Computed values

Task: estimate the DFT (r2SCAN) result for Ca3Pd8Au (space group R3m).
Answer: unit-cell edge length a 5.357 Å and unit-cell edge length c 26.30 Å

Q: What does DFT (r2SCAN) give for H substituting for O (3-fold site) in a sheet of PdSeO3 (1 in 18) (remark: doubtful)?
A: The EA is 4.78 eV.

Q: What does HISS give for a sheet of CoTeMoO6 (space group P21212) (1 layer) (remark: not the ground state)?
A: The average electron effective mass is 0.94 m_e.

Task: estimate the DFT (r2SCAN) result for W2Ru2Cu3Ni (space group Fmmm).
Answer: average volume per atom 13.0 Å³/atom

Experiment gives bulk PbSeO4 (P21/c) a band gap of 4.3 eV (powder, diffuse reflectance).
Task: estimate the rev-vdW-DF2 result for the (001) facet of monazite-type lead selenate (3.5 Å thin film).
Answer: calculated smallest direct gap 4.050 eV

Experiment gives CdZn3O4 (alloy, P63mc) a band gap of 2.46 eV (film, near-band-edge luminescence).
Q: What does hybrid DFT (HSE06) give for the (100) facet of tetragonal CdZn3O4 (space group I-42m) (9.4 Å thin film)?
A: The calculated smallest direct gap is 1.496 eV.

Q: What does optPBE-vdW give for the (11-20) facet of hexagonal TaNiGa (space group P-6m2) (8.2 Å thin film)?
A: The workfunction is 4.84 eV.

Q: What does hybrid DFT (HSE06) give for the (100) facet of monoclinic Fe4Pt2Pd3 (space group C2/m) (12.0 Å thin film)?
A: The net magnetization is 1.69 μB/atom.

Task: estimate the DFT (r2SCAN) result for monoclinic Cd6S5Te (space group C2).
Answer: hole effective mass (harmonic mean over directions) 0.344 m_e

Task: estimate the DFT (r2SCAN) result for a Li_{Au} center (next to 9 Au and 3 Cu) in hexagonal Au5Cu (space group P-62m) (on 1 of 30 sublattice sites) (remark: doubtful: the average over energy may be far from the value at the Fermi level itself, and can even change the other way).
Answer: electronic DOS in a window of about ±0.4 eV centered on the Fermi energy 0.309 states/eV per atom

Q: What does DFT (r2SCAN) give for the (010) facet of monoclinic CdZn3Se2Te2 (space group Cm) (8.4 Å thin film)?
A: The specific surface energy is 0.28 J/m^2.

Task: estimate the r2SCAN+rVV10 result for a neutral Ge_{Pt} center (next to 12 Pt) in cubic Pt7Ge (space group Fm-3m) (in the platinum-rich limit, using a cell of 32 atoms).
Answer: formation energy 0.57 eV